Computed values

- bismuth orthoarsenate (space group #11): HSE06 calculated energy gap 4.90 eV
- (100)-oriented RbLiO surface (space group #64): r2SCAN ionisation energy I at the semilocal level 1.54 eV, EA (semi-local DFT) -1.36 eV
- AgHgSI (space group #19), element: S: r2SCAN, initial state alone average S 2p3/2 binding energy in the initial-state approximation 161.18 eV, range of initial-state S 2p3/2 binding energies across sites 0.00 eV
- FeW$_4$(N$_3$)$_{23}$NF (space group #1): r2SCAN+rVV10 E$_f$ 0.49 eV/atom
- NiTa$_{24}$S$_{49}$ (space group #8): r2SCAN E$_f$ -1.17 eV/atom
- LaPt4Hg (space group F-43m), (100) surface: r2SCAN surface energy 1.41 J/m2
- CeYN$_2$ (space group #166): r2SCAN bulk elastic modulus 143 GPa
- Zn$_2$InSbTe$_2$ (space group #44): r2SCAN+rVV10 density 5.68 g/cm3, energy relative to competing phases 37 meV/atom, cohesive energy of the solid 2.69 eV/atom
- Mg4CdTeSe4 (space group Imm2): the study of doping limits (r2SCAN+rVV10, against HSE06's band edges) VBM-referenced Fermi energy at the hole-doping limit -0.33 eV, E$_C$ − E$_F$ at the n-type doping limit -0.06 eV, higher of the two doping limits, each measured into the gap from its band edge -0.06 eV
- (211)-oriented pyrochlore lutetium digermanate surface: r2SCAN VBM depth below vacuum 6.22 eV
- Tb$_6$Mg$_{23}$ (space group #225): r2SCAN G-modulus 23 GPa, Young's modulus 58 GPa
- Mg$_2$TiSnO$_6$ (space group #146): r2SCAN bulk elastic modulus 166 GPa
- (12-32)-oriented Cu$_3$HfTa$_3$O$_{12}$ surface (space group #148): r2SCAN surface energy 1.39 J/m2
- Cu$_3$Ta$_2$O$_8$ (space group #2): r2SCAN calculated energy gap 1.13 eV
- La7YGa8O24 (space group R32), (11-20) surface: r2SCAN surface energy 1.24 J/m2
- CdSn$_{27}$O$_{42}$ (space group #146): HSE06 calculated energy gap 2.81 eV
- LiGeSe2 (space group C2/m): r2SCAN mean atomic volume 25.0 Å^3/atom [measured: LiGeSe2 (P-1): volume 23.17 Å³/atom (296 K, diffraction)]
- AcAl3Te6 (space group P4/ncc): r2SCAN+rVV10 mean atomic volume 34.4 Å^3/atom
- BaCa$_2$Te$_3$ (space group #164): r2SCAN+rVV10 calculated energy gap 1.62 eV
- In$_4$SbP$_3$ (space group #121): r2SCAN+rVV10 E$_f$ -0.29 eV/atom
- (0001)-oriented Lu$_2$HfSnS$_6$ surface (space group #146): r2SCAN+rVV10 (remark: may be polar) surface energy 0.54 J/m2
- SrSiBH (space group P3m1): r2SCAN density 3.65 g/cm3, energy relative to competing phases 216 meV/atom, cohesive energy of the solid 4.03 eV/atom
- (001)-oriented La$_3$GaN surface (space group #74): r2SCAN (remark: perhaps lowered by a distortion) surface energy 0.91 J/m2
- BaMo$_4$N$_6$ (space group #25): r2SCAN E$_f$ -0.75 eV/atom